First-principles data

## WMoTe4 [Pmn21], sheet, 1 layer
rev-vdW-DF2 results
formation energy from the elements: -0.01 eV atom⁻¹

## Cu3 Rh1 [Pm-3m, cubic]
PBEsol results
K0: 193 GPa

## SnGe5N8 [F-43m], neutral Ge vacancy (6-fold site), 28-atom cell
PBE results
highest spin magnetic moment among all atomic sites: 0.235 Bohr magnetons

## B33 ZrNi [Cmcm, orthorhombic]
PBEsol results
unit cell dimension a: 3.256 angstrom
b-axis length: 9.870 angstrom
lattice parameter c: 4.018 angstrom
mass density: 7.711 g/cc
mean distance to the closest neighbouring atom: 2.617 angstrom
shortest interatomic distance d_min: 2.590 angstrom
experiment: a = 3.268, b = 9.937, c = 4.101 Å (diffraction, on the paper's own axes)

## T′-lanthanum cuprate [I4/mmm, tetragonal]
PBEsol results
cell volume per atom: 14.0 Å³ per atom
experiment: La2CuO4 (Cmce): volume 13.63 Å³/atom (diffraction)

## Ir6 Ru1(100) [C2/m, monoclinic], 4.2 Å thick
PBE results
remark: doubtful: it includes the strain energy of another functional's geometry
specific surface energy: 3.20 J m⁻²

## hafnium dioxide (HfO2) [P42/nmc, tetragonal], (100)-oriented surface, 9.0 Å thick
MACE-MPA-0 (machine-learned potential) results
specific surface energy: 1.41 J m⁻²

## ordered Na0.75Li0.25I [P-43m, cubic]
HSE06 results
computed largest gap near EF: 4.839 eV
computed gap between the highest occupied and lowest unoccupied levels: 4.839 eV

## Co1 Ni2 Si6(10-10) [P-3m1, trigonal], 9.8 Å thick
LDA results
remark: doubtful: it includes the strain energy of another functional's geometry
specific surface energy: 1.95 J m⁻²

## Ni1 Pd1 Zn2 [Pmmm, orthorhombic], palladium-site gold, on 1 of 8 sublattice sites
AM05 results
near-Fermi-level density of states (DOS, window half-width ≈ 0.4 eV): 0.332 states/eV per atom

## indium (In) [Cmce, orthorhombic]
LDA results
near-Fermi-level density of states (DOS, window half-width ≈ 0.2 eV): 0.247 states/eV per atom
mean magnitude of the group velocity on the Fermi surface: 7.383 10⁵ m/s

## ordered Hf0.5Ti0.5Ge [Amm2, orthorhombic]
PBEsol results
cell volume per atom: 17.0 Å³ per atom

## Cl1 Cs1 I1 Tl1(110) [P4mm, tetragonal], 6.8 Å thick
HSE06@PBE results
electron affinity (EA): 1.35 eV

## InSbSeTe2 [R3m], sheet, 2 layers
PBE+D3(BJ) results
remark: doubtful
valence band maximum below the vacuum level: 4.61 eV

## ordered Hf0.5Ti0.5Si2(010) [Amm2, orthorhombic], 5.4 Å thick
r2SCAN results
remark: doubtful: it includes the strain energy of another functional's geometry
specific surface energy: 2.17 J m⁻²

## Cl1 Cu3 S3 Te1 [Cm, monoclinic], neutral sulfur-site vacancy (site 2 of 2), 32-atom supercell at +0.5% equibiaxial strain parallel to (11-20), pure elements as reservoirs
optB88-vdW results
remark: doubtful: it includes the strain energy of another functional's geometry
defect formation enthalpy ΔHf: 1.34 eV

## Li2 O2 Pd1(010) [Immm, orthorhombic], 3.8 Å thick
PBE results
computed direct band gap: 1.649 eV

## Cd3 Pb1 Se4 [Pm-3m, cubic]
SCAN results
near-Fermi-level density of states (DOS, window half-width ≈ 0.4 eV): 0.131 states/eV per atom

## θ-tantalum mononitride, at a (0001) biaxial strain of -1%
PBEsol results
unit cell dimension a: 2.894 angstrom
lattice parameter c: 2.886 angstrom
experiment: TaN (WC type, P-6m2): a = 2.933, c = 2.864 Å (formed under pressure)

## HfZr2TiO8 [P-42m], neutral Zr vacancy, 24-atom cell, from the pure elements
PBE results
remark: doubtful: it includes the strain energy of another functional's geometry
defect formation enthalpy ΔHf: 16.72 eV

## Ag1 Al5(100) [C2/m, monoclinic], 7.1 Å thick
r2SCAN results
remark: doubtful
near-Fermi-level density of states (DOS, window half-width ≈ 0.2 eV): 0.482 states/eV per atom

## B4 Li7 Na1 O10 [P1, triclinic]
PBE results
remark: doubtful: the cell and its end members may not have kept one structure
Na4B2O5–Li4B2O5 mixing energy (C2/c endmembers as reference): 7.417 meV atom⁻¹

## Cd1 Te3 Zn2(100) [I-4m2, tetragonal], 6.6 Å thick
PBEsol results
electron affinity (EA): 3.73 eV

## FeB-type hafnium monosilicide(100) [Pnma, orthorhombic], 10.2 Å thick
r2SCAN results
mean distance to the closest neighbouring atom: 2.545 angstrom
film thickness measured between the outermost atomic centers: 8.637 angstrom
shortest interatomic distance d_min: 2.423 angstrom